Simulation summary

According to r²SCAN+SOC, the point defect Pb_In in Mg2AuIn (P4/mmm) (substituted fraction x = 1/8) has an energy of substitution of 0.3 eV. At the HSE06 level, the point defect Mg_In in CaInGaF6 (P312) (Mg doping level: 25%) shows a calculated largest gap near E_F of 2.384 eV, a calculated HOMO-LUMO gap of 0.984 eV and a net spin magnetic moment per cell of 1 μB. According to r2SCAN, a thin film exposing the (101) face of TaCu (~10 Å thick ({221} of the parent cubic lattice)) has an electronic density of states near the Fermi level (within about 0.2 eV) of 0.767 states/eV per atom. According to MS-PBEl, an isolated sheet of Hf2SSe3 (P2/m) (2 layers thick) has a calculated direct band gap of 0.823 eV. Measurements on bulk Hf2SSe3 (alloy, P-3m1) find a band gap of 1.35 eV (300 K, optical absorption edge). At the WC level, the thallium(I) fluoride(0 1 0) surface (Pmmn) (4.4 Å thick layer) (remark: doubtful: it includes the strain energy of another functional's geometry) shows a surface energy σ of 0.2 J m-2. At the HSE12s level, the (110) surface of Fe2Co (I4/mmm) (7.9 Å film) (remark: doubtful: the cells may be in different spin or electronic states, so their differences needn't come from the stated change) shows an electronic density of states near the Fermi level (within about 0.2 eV) of 0.273 states/eV per atom, a spin polarization around the Fermi energy of -16.92 % and a maximum local spin moment of 3.378 μB. At the r2SCAN level, Co substituting for Sc in ScAlO3 perovskite (Pnma) (1 in 8) shows a net spin magnetic moment per cell of 4 μB and a maximum local spin moment of 2.948 μB. At the r2SCAN level, the (110) surface of NpTe (Fm-3m) (6.5 Å film) (remark: doubtful) shows a spin polarization around the Fermi energy of 48.34 %. At the PBEsol+D3(BJ) level, the (010) surface of HgZn4SeTe4 (Cm) (8.6 Å film) shows an IP of 5.3 eV. At the r2SCAN level, the La2IrPd(0 1 0) surface (P21/m) (4.4 Å thick layer) (remark: doubtful: it includes the strain energy of another functional's geometry) shows a surface energy σ of 0.9 J m-2. At the HSE06 level, the point defect Mn_Sn in Sn6SiO8 (F-43m) (Mn doping level: 16.7%) shows a calculated largest gap near E_F of 1.518 eV, a calculated HOMO-LUMO gap of 1.518 eV, a net spin magnetic moment per cell of 5 μB and a maximum local spin moment of 4.226 μB. According to LDA, an isolated sheet of NbCr2Se6 has an electronic density of states near the Fermi level (within about 0.4 eV) of 0.628 states/eV per atom, a spin polarization around the Fermi energy of 32.34 % and a maximum local spin moment of 2.189 μB. At the MACE-MPA-0 (machine-learned potential) level, Li3Al2GaO6 (Cm) shows a ΔH_f of -2.4 eV/atom. According to r²SCAN+SOC, the Hf2InN(11-20) surface (R3m) (6.4 Å thick layer) (remark: doubtful: it includes the strain energy of another functional's geometry) has a surface energy σ of 1.8 J m-2. At the r2SCAN level, the ScCo4Sn2Ge4(0 0 1) surface (I-42m) (8.3 Å thick layer) shows an average distance from each atom to its closest neighbor of 2.376 Å, a slab thickness between the outermost nuclei of 7.952 Å and a shortest interatomic distance of 2.272 Å. According to OFR2, W3CrB4 (P1) has an electronic density of states near the Fermi level (within about 0.4 eV) of 0.456 states/eV per atom.